How well do first-principles methods describe C10H4O2S4 (P-1)?

### Volume
| source | value | notes |
|---|---|---|
| expt. | 12.97 Å³/atom | 173 K, diffraction |
| HSE06+D3 | 13.39 Å³/atom | calculated |
| rVV10 | 12.74 Å³/atom | calculated |
| r²SCAN+rVV10 | 12.58 Å³/atom | calculated |
| r²SCAN+D3(BJ) | 12.71 Å³/atom | calculated |